Computed values

formula & symmetry & case & theory & remark & result & expt. \\
\hline
HSScSe & #36 & - & rev-vdW-DF2 & - & extinction coefficient at 193 nm 1.151 & - \\
FeGa$_{2}$Ni & #123 & - & DFT-r2SCAN & - & formation enthalpy -0.13 eV per atom & - \\
C9H7As3 & P-1 & at 2 GPa & r²SCAN+D3(BJ) & - & unit cell dimension a 3.792 Å; length of lattice vector b 9.280 Å; lattice parameter c 12.99 Å; crystal density 2.545 g/cm^3; average nearest-neighbour interatomic distance 1.253 Å; d$_{min}$(H–first shell) 1.079 Å & - \\
CaCdHP & #186 & - & DFT-HSE06 & - & calculated bandgap 1.89 eV & - \\
NaO$_{3}$U & #221 & - & DFT (LDA) & - & largest local magnetic moment (spin contribution) 0.925 μB & NaO3U (Pnma): ordered moment 0.2 μB (for U, roughly, at a low temperature, by neutron diffraction, on a powder) \\
AlFe$_{2}$Hf & #225 & uniaxially strained by -2% along [110] & HISS & - & density of states within about 0.2 eV of the Fermi energy 0.359 states/eV per atom; spin polarisation near the Fermi level -98.53 %; largest local magnetic moment (spin contribution) 0.669 μB & - \\
Al$_{4}$NbRu$_{5}$ & #123 & - & DFT-PBEsol & - & density of states within about 0.2 eV of the Fermi energy 0.624 states/eV per atom & - \\
palmierite-type O$_{8}$Sr$_{3}$V$_{2}$ & - & - & DFT-r2SCAN & - & formation enthalpy -3.16 eV per atom & - \\
GeIr$_{2}$Si$_{3}$Ti$_{4}$ & #8 & - & PET-OMat-S (machine-learned potential) & - & shear sound speed (polycrystalline) 3.487 km s⁻¹; Debye temperature from elastic constants 467.5 K & - \\
BiISr$_{2}$ & #123 & at the lattice parameters of Ca$_{2}$BiI & WC & - & density of states within about 0.2 eV of the Fermi energy 0.125 states/eV per atom; isotropic shear modulus μ (Hill approximation) 19.73 GPa; Young's modulus (Voigt–Reuss–Hill average) 52.60 GPa; elastic tensor component C$_{11}$ 70.58 GPa; elastic tensor component C$_{12}$ 61.27 GPa; elastic tensor component C$_{13}$ 11.34 GPa & - \\
Si$_{2}$V & #62 & - & PET-OMat-S (machine-learned potential) & - & atomic volume 13.6 A^3/atom & Si2V (P6422): volume 12.82 Å³/atom (diffraction) \\
Fe$_{4}$Si$_{3}$Ti & #123 & biaxial ε$_{∥}$ = +1%, (001) plane & v2-sregTM & doubtful: the gap is so narrow that the bands may be crossed or inverted & calculated bandgap 0.02 eV & - \\
AuBi$_{4}$CuIn$_{2}$ & #156 & - & DFT-r2SCAN & - & unit cell dimension a 4.528 Å; lattice parameter c 12.39 Å; crystal density 10.01 g/cm^3; average nearest-neighbour interatomic distance 2.926 Å & - \\
AgAuIn$_{2}$Zn$_{2}$ & #156 & - & OFR2 & - & calculated bandgap 0.00 eV & - \\
gamma-Ge$_{4}$O$_{9}$Pb & - & uniaxially strained by +3.6% along [100] & HSEsol & - & calculated direct gap E$_{g}$,dir 5.256 eV & - \\
C$_{6}$FeMnN$_{6}$Rb$_{2}$ & #225 & uniaxially strained by +0.5% along [111] & r²SCAN-L & - & magnetic moment 0.06 μ_B/atom & - \\
Mg$_{5}$Zn & #38 & biaxial ε$_{∥}$ = +3%, (100) plane & HISS & - & calculated bandgap 0.00 eV & - \\
FeS$_{6}$V$_{2}$ & #12 & - & RPA@PBEsol & doubtful: it includes the strain energy of another functional's geometry & formation enthalpy -0.83 eV per atom & - \\
CrPt2Sn & Fm-3m & - & DFT-PBEsol & not the ground state & atomic volume 16.1 A^3/atom & - \\
HfSeSi & #129 & - & DFT-PBEsol & - & unit cell dimension a 3.584 Å; lattice parameter c 8.239 Å; crystal density 8.963 g/cm^3; average nearest-neighbour interatomic distance 2.665 Å & a = 3.63, c = 8.32 Å, density 8.65 g/cm³ (tetragonal, X-ray density) \\
C$_{4}$H$_{6}$O$_{2}$ & #43 & - & HSE06+D3 & - & atomic volume 9.1 A^3/atom & - \\
HfTiGe & P4/nmm & +3% biaxial strain in the (110) plane & DFT-PBEsol & - & atomic volume 18.0 A^3/atom & - \\
CS$_{2}$ & #60 & - & evGW0@r²SCAN & - & calculated direct gap E$_{g}$,dir 6.402 eV & - \\
Cr$_{2}$PtRh$_{5}$ & #139 & - & PBEsol+DMFT & - & largest long-lived d-shell local moment in the paramagnetic state 1.916 μB; maximum equal-time d-shell moment 2.755 μB; quasi-particle mass in units of the bare band mass 2.777 & - \\